Formula & Symmetry & Method & Result & measured \\
\hline
Ca$_{2}$Sb & I4/mmm & r²SCAN & bulk modulus 38 GPa & - \\
Lu2Bi2AsCl & P3m1 & r2SCAN+rVV10 & density of states within about 0.4 eV of the Fermi level 0.595 states/eV per atom & - \\
Ba$_{2}$NbSnO$_{6}$ & P4/mmm & GGA-PBE & volume 15 Å³/atom & - \\
AlSb (aluminium antimonide) & Cmcm & GGA-PBEsol & volume 23 Å³/atom & AlSb (F-43m): volume = 28.86 Å³/atom (diffraction) \\